- monoclinic BiAsSb2S3Te3 (Pm): rev-vdW-DF2 optical reflectance for 589 nm light 64.84 %, n at 589 nm 5.074, imaginary refractive index (589 nm) 4.564, n at 193 nm 1.193, imaginary refractive index (193 nm) 1.440
- rhombohedral SbN9 (R-3), under 1 GPa: r2SCAN+D3(BJ) E_onset (α = 10 μm⁻¹) 3.742 eV, optical reflectance for 589 nm light 16.98 %, n at 589 nm 2.402, imaginary refractive index (589 nm) 0.000, n at 193 nm 1.661, imaginary refractive index (193 nm) 2.061
- FeNi5 (Cmmm): MEAM (force field) bulk modulus K 183 GPa
- tetragonal CrAu4 (I4/m): rMS-RPBEl D(E) averaged from about 0.2 eV below to about 0.2 eV above E_F 0.462 states/eV per atom, spin polarization around the Fermi energy 28.51 %, largest local spin magnetic moment μ_spin 3.678 μB [experiment: ordered moment = 3.2 μB (Au4X structure, for Cr, literature magnetic measurement)]
- rhombohedral Co5Cu3 (R-3m), under biaxial strain of +2.25% in the (0001) plane: DFT-PBEsol D(E) averaged from about 0.2 eV below to about 0.2 eV above E_F 1.067 states/eV per atom, spin polarization around the Fermi energy -70.70 %, largest local spin magnetic moment μ_spin 1.744 μB, strain energy per atom 12.56 meV atom⁻¹, average of the two in-plane principal stresses (tension taken as positive) 9.067 GPa
- urea phase IV (CH4N2O), under 0.5 GPa: r2SCAN+D3(BJ) (remark: doubtful) effective mass of electrons 1.91 m0
- FeCu2 (Fmmm), +1.5% biaxial strain in the (001) plane, other dimensions held: EAM (force field) (remark: not the ground state) strain energy per atom 4.310 meV atom⁻¹, average of the two in-plane principal stresses (tension taken as positive) 3.679 GPa
- tetragonal Ba4As2O (I4mm): DFT-PBEsol stiffness matrix element C33 68.05 GPa, stiffness matrix element C44 12.51 GPa, Voigt-Reuss-Hill Poisson ratio ν_VRH 0.310, polycrystalline longitudinal sound velocity 3.455 km/s, speed of sound (shear waves, polycrystal) 1.813 km/s, Debye temperature Θ_D from the average sound velocity 190.7 K
- orthorhombic Cu2CoO3 (Pmmn): SCAN+rVV10 magnetic moment per atom 0.56 Bohr magnetons per atom
- orthorhombic Sc2TaCo (Imm2), under biaxial strain of +1% in the (010) plane: PBEsol+DMFT largest lasting magnetic moment of any d shell in the paramagnetic regime 0.263 μB, max. d-shell μ_inst 1.465 μB, quasiparticle mass enhancement 1.155
- Mg4IrPtAl2 (P-6m2), +2% biaxial strain in the (0001) plane, other dimensions held: PET-OMAD-S (machine-learned potential) strain energy per atom 10.97 meV atom⁻¹, average of the two in-plane principal stresses (tension taken as positive) 4.750 GPa
- FeCuSbAsO6 (R3): r2SCAN-L magnetic moment per atom 0.30 Bohr magnetons per atom